DFT results

## half-Heusler LiZnAs (F-43m)
r2SCAN meta-GGA results
volume: 17 Å³/atom

## potassium bismuth sulfide (P-3m1, #164)
SCAN results
volume: 27 Å³/atom
experiment: KBiS2 (R-3m): volume = 27.18 Å³/atom (293 K, diffraction)

## VMnCd (I4mm)
GGA-PBEsol results
volume: 14 Å³/atom

## CoSnSb (F-43m)
BLYP results
volume: 22 Å³/atom

## B1 Ga1 Ta2 (Cm, #8)
HSE06 hybrid DFT results
volume: 15 Å³/atom

## Ag1 Pt4 Sr1 (F-43m, #216)
r2SCAN+SOC results
volume: 18 Å³/atom

## Ge1 Mo1 Ti1 (I4/mmm, #139)
GGA-PBEsol results
volume: 16 Å³/atom

## tetrabromosilane (I-42m, #121)
PBEsol+D3 results
volume: 30 Å³/atom
experiment: SiBr4 (P21/c): volume = 33.91 Å³/atom (147 K, diffraction)

## Cd1 Hg5 Te6 (P3m1, #156), uniaxially strained by -1.6% along [0001]
CHGNet 0.3.0 (machine-learned potential) results
volume: 37 Å³/atom

## Ag1 Ca2 Sn1 (Fm-3m, #225)
GGA-PBEsol results
volume: 26 Å³/atom

## Co1 Ni1 Sn4 (R-3m, #166)
GGA-PBEsol results
volume: 19 Å³/atom

## Mo1 Nb1 Ta1 W1 (Pmmm, #47)
GGA-PBEsol results
volume: 16 Å³/atom